First-principles data

TiN (titanium mononitride) (-4.5% biaxial strain in the (001) plane) was studied in MEAM (force field), where its volume equals 8.8 Å³ per atom. As measured, unstrained TiN (Fm-3m) has a volume of 9.49 Å³/atom (diffraction).
Within r2SCAN meta-GGA, ZnTe in F-43m (+2.4% biaxial strain in the (001) plane) is found to have a volume of 28.9 Å³ per atom. Experiment gives unstrained ZnTe (F-43m) a volume of 28.08 Å³/atom (diffraction).
ScAlO3 (scandium aluminate) in Cm was studied in rigid-ion Morse (force field), where its volume equals 11.2 Å³ per atom. As measured, ScAlO3 (Pnma) has a volume of 9.30 Å³/atom (diffraction).
ordered Ge0.5Sn0.5O in P4mm (at 2 GPa) was studied in PBEsol+U+D3(BJ), where its volume equals 14.1 Å³ per atom.
Within rev-vdW-DF2, S4Sn2WZr in P-6m2 (+2.25% biaxial strain in the (0001) plane) is found to have a volume of 22.9 Å³ per atom.
SSe5Sn3 in P3m1 was studied in optB88-vdW, where its volume equals 26.7 Å³ per atom.
Within DFT (PBE), wurtzite silicon carbide (-1% uniaxial strain along [0001]) is found to have a volume of 10.4 Å³ per atom. In the lab, unstrained SiC (P63mc) shows a volume of 10.34 Å³/atom (diffraction).
GaInO3 in R32 (-2.25% biaxial strain in the (0001) plane) was studied in PET-OMat-S (machine-learned potential), where its volume equals 11.4 Å³ per atom. In the lab, unstrained GaInO3 (P63/mmc) shows a volume of 11.42 Å³/atom (diffraction).